Computed values

According to r²SCAN, RbNiGa4As2 (space group R-3m) has a volume of 21.1 Å³/atom.
At the r²SCAN level, Cs4NiPdSbP3 (space group Amm2) shows a volume of 33.3 Å³/atom.
According to HSE06+D3, chalcopyrite ZnSnAs2 has a volume of 24.4 Å³/atom. Experimentally, it has a volume of 25.04 Å³/atom (diffraction).
According to r²SCAN, Ta2C (space group Pnnm) has a volume of 13.8 Å³/atom. When Ta2C (P-3m1) is measured, the volume is 13.77 Å³/atom (293 K, diffraction).
At the r²SCAN level, GeSi (space group P21) shows a volume of 21.3 Å³/atom.
According to r²SCAN, BiBO3 (space group Cc) has a volume of 12.9 Å³/atom. Experiment gives BiBO3 (P21/c) a volume of 13.07 Å³/atom (diffraction).
According to r²SCAN+rVV10, TlSb2I3 (space group C2/m) has a volume of 38.9 Å³/atom.
At the r²SCAN level, Zr2Mo3Ge4 (space group P21/c) shows a volume of 16.6 Å³/atom.
At the r²SCANh level, CuTa3O8 (space group P21/c) shows a volume of 11.6 Å³/atom.
At the HSE06 level, CuHg2AlSe4 (space group I-42m) shows a volume of 25.5 Å³/atom.
According to r²SCAN+rVV10, Cs2TlAsTe3 (space group P213) has a volume of 42.2 Å³/atom.
At the r²SCAN+rVV10 level, HgZnBr4 (space group R-3m) shows a volume of 27.1 Å³/atom.